Calculated properties

According to DFT-PBE, 8H-ZnS (initialized in form 1 of P63mc) has a volume per atom of 20 Å³ per atom. In experiments on ZnS (P63mc), the volume is 19.71 Å³/atom (8-layer polytype, diffraction). At the DFT-PBE level, the tin lead zirconium oxide SnPbZr2O6 (Pmm2) (+0.75% uniaxial deformation along [010]) shows a volume per atom of 15 Å³ per atom. According to Tersoff (force field), SiGe3 (P3m1) (+3% biaxial strain in the (0001) plane) has a volume per atom of 23 Å³ per atom. At the DFT-PBEsol level, wurtzite SiGe (P63mc) shows a volume per atom of 21 Å³ per atom.